DFT results

Q: What does PET-OMat-S+D3(BJ) (machine-learned potential) give for MgCd3Ti4N8 [P1]?
A: The bulk modulus is 143 GPa.

Q: What does PBEsol give for V6WO12 [R-3]?
A: The bulk modulus is 225 GPa.

Task: estimate the PET-OMAD-S (machine-learned potential) result for monoclinic Sn<sub>2</sub>Zn<sub>4</sub>SiGeN<sub>8</sub> [Pm].
Answer: bulk modulus 163 GPa

Task: estimate the r²SCAN result for alpha-quartz germanium dioxide.
Answer: bulk modulus 44 GPa
Measurements on it find a bulk modulus of 42 GPa (single crystal, from measured single-crystal elastic constants).

Q: What does PET-MAD-S 1.6 (machine-learned potential) give for trigonal NaKAsH [P3m1]?
A: The bulk modulus is 19 GPa.

Q: What does r²SCAN give for orthorhombic In<sub>2</sub>AuYb [Cmcm]?
A: The bulk modulus is 71 GPa.

Q: What does MACE-MPA-0 (machine-learned potential) give for Sc3Cu3Se4S2 [Cm]?
A: The bulk modulus is 70 GPa.

Task: estimate the MACE-MPA-0 (machine-learned potential) result for Mn2CoZn [P4mm].
Answer: bulk modulus 105 GPa

Task: estimate the PBEsol result for MgVRu2 [P4/mmm].
Answer: bulk modulus 179 GPa

Q: What does MACE-MPA-0 (machine-learned potential) give for tetragonal Ga<sub>2</sub>SbS<sub>4</sub> [I4/m]?
A: The bulk modulus is 15 GPa.

Task: estimate the PET-OMAD-S (machine-learned potential) result for HfZr3Pd2 [P4mm].
Answer: bulk modulus 124 GPa

Q: What does PET-OMat-S (machine-learned potential) give for Sr5SSe4 [I4/mmm]?
A: The bulk modulus is 41 GPa.